Calculated properties

1. Ti$_{4}$Mo$_{3}$ (#12), biaxial ε$_{∥}$ = +3%, (100) plane: DFT-r2SCAN mean atomic volume 16.5 Å³ per atom
2. Cu$_{2}$PbGeS$_{2}$Se$_{2}$ (#5): DFT-r2SCAN mean atomic volume 22.7 Å³ per atom
3. Pb3Sn2CdS6 (C2/m): DFT-r2SCAN mean atomic volume 25.1 Å³ per atom
4. Cu$_{6}$In$_{2}$SnSb (#25): DFT-r2SCAN mean atomic volume 17.1 Å³ per atom
5. YGe$_{2}$TaO$_{8}$ (#119), +4.5% uniaxial strain parallel to [001]: LAK mean atomic volume 12.3 Å³ per atom
6. YSc$_{2}$InN (#123): OFR2 mean atomic volume 18.9 Å³ per atom
7. Rh4Ni3 (Cm), at 2.5 GPa: DFT-PBEsol mean atomic volume 12.2 Å³ per atom
8. kyanite (Al$_{2}$SiO$_{5}$), biaxial ε$_{∥}$ = -1%, (001) plane: rigid-ion Morse (force field) mean atomic volume 9.0 Å³ per atom; vs observed: unstrained Al2SiO5 (P-1): volume = 9.19 Å³/atom (diffraction)